Sn₆PrLu in P4/mmm; GGA-PBE; mean atomic volume 26.3 Å^3/atom
Sn in Pmmn; PET-OMat-S (machine-learned potential); mean atomic volume 27.9 Å^3/atom [expt.: Sn (I41/amd): volume = 27.05 Å³/atom (diffraction)]
Sn₂F₃I in Cmcm, +1% strain applied along the [100] axis; PET-MAD-S 1.6 (machine-learned potential); mean atomic volume 23.0 Å^3/atom [expt.: unstrained Sn2F3I (Cmcm): volume = 22.97 Å³/atom (diffraction)]
Al₄InSb₅ in Cm; GGA-PBEsol; mean atomic volume 30.1 Å^3/atom
Co₂PtPdO₄ in P2/m, +2.25% biaxial strain parallel to (010); PET-MAD-S 1.6 (machine-learned potential); mean atomic volume 10.5 Å^3/atom
Ba2HfO4 in I4/mmm, at 8 GPa; GGA-PBEsol; mean atomic volume 15.6 Å^3/atom
Al₃Zr₂C₄ in P6₃/mmc, -1% strain applied along the [112̄0] axis; GGA-PBE; mean atomic volume 12.0 Å^3/atom
Hg₄TeSe₃ in P4̄3m; Stillinger-Weber (force field); mean atomic volume 29.5 Å^3/atom
C₂Si in P3m1; r²SCAN; mean atomic volume 8.9 Å^3/atom
Fe3Co2Ni in P4/mmm; MEAM (force field); mean atomic volume 11.6 Å^3/atom
MgGeN₂ in P3m1, -1% biaxial strain parallel to (0001); LDA; mean atomic volume 11.5 Å^3/atom
Sr2ZrTiO6 in P4/mmm; GGA-PBEsol; mean atomic volume 13.0 Å^3/atom
In₂ScYN₄ in Pmm2, +1.6% strain applied along the [100] axis; GGA-PBE; mean atomic volume 13.2 Å^3/atom
TiYO₃ in P6₃/mmc; SevenNet-0 (machine-learned potential); mean atomic volume 13.0 Å^3/atom [expt.: TiYO3 (Pnma): volume = 11.55 Å³/atom (293 K, diffraction)]
2H-PbI₂; PBEsol+D3(BJ); mean atomic volume 38.4 Å^3/atom [expt.: volume = 41.79 Å³/atom (diffraction)]
Al₆CuPt₂ in I4/mmm, -0.75% biaxial strain parallel to (001); EAM (force field); mean atomic volume 16.9 Å^3/atom
NbTa₅ in P2/m; r²SCAN; mean atomic volume 18.0 Å^3/atom
BaCaAl7Ga in P2, +1% biaxial strain in the (010) plane; SevenNet-l3i5 (machine-learned potential); mean atomic volume 22.7 Å^3/atom
Sn₂Au₃Ni₃ in Pm; GGA-PBE; mean atomic volume 16.2 Å^3/atom
La2AlRuSe6 in P4/mmm; MACE-MPA-0 (machine-learned potential); mean atomic volume 23.8 Å^3/atom
Mo₈Se₃Te in P3m1; LDA; mean atomic volume 16.8 Å^3/atom
InAl₃As₄ in P4̄3m; PBE+D3; mean atomic volume 24.4 Å^3/atom
Sr2PbO4 in Pbam; r²SCAN; mean atomic volume 15.8 Å^3/atom [expt.: volume = 15.47 Å³/atom (diffraction)]
GeBi₄Te₇ in P3̄m1, -1.5% strain applied along the [0001] axis; rev-vdW-DF2; mean atomic volume 33.1 Å^3/atom
V₄SrO₁₁ in R3̄m; PBE+U; mean atomic volume 14.2 Å^3/atom
ScTe in P63/mmc; PET-OMAD-S (machine-learned potential); mean atomic volume 24.3 Å^3/atom [expt.: volume = 24.71 Å³/atom (293 K, diffraction)]
InSb, +1.6% strain applied along the [111] axis; RPBE; mean atomic volume 38.2 Å^3/atom [expt.: unstrained InSb (F-43m): volume = 33.85 Å³/atom (diffraction)]
CuAgLiTe₂ in C2/m; GGA-PBE; mean atomic volume 28.0 Å^3/atom
AlGaInAs₃ in P3m1; SevenNet-l3i5 (machine-learned potential); mean atomic volume 25.7 Å^3/atom
TiZrPb₂O₆ in Pmm2; r²SCAN; mean atomic volume 13.8 Å^3/atom
Sn₂CGe in Pmn2₁, external pressure of 2 GPa; GGA-PBEsol; mean atomic volume 20.9 Å^3/atom
Al₂ScY₃N₆ in Pmmm; PET-MAD-S 1.6 (machine-learned potential); mean atomic volume 12.4 Å^3/atom